Benchmark for BaC2S2O6F6 (C2/c)

### Volume
| source | value | notes |
|---|---|---|
| r2SCAN+rVV10 | 13.63 Å³/atom | calculated |
| measured | 14.97 Å³/atom | diffraction |